Computed values

* Ba$_{2}$Cu$_{6}$P$_{3}$ in #189: r2SCAN meta-GGA average volume per atom 20.0 Å³ per atom
* ordered Sn$_{0.6}$Si$_{0.4}$ in #160: PET-OMAD-S (machine-learned potential) average volume per atom 28.3 Å³ per atom
* Al$_{2}$Au$_{2}$Zn in #59: DFT (PBEsol) average volume per atom 17.0 Å³ per atom
* Ba3Ge4 in Immm: PET-MAD-S 1.6 (machine-learned potential) average volume per atom 30.7 Å³ per atom; vs expt.: Ba3Ge4 (Cmmm): volume 31.12 Å³/atom (diffraction)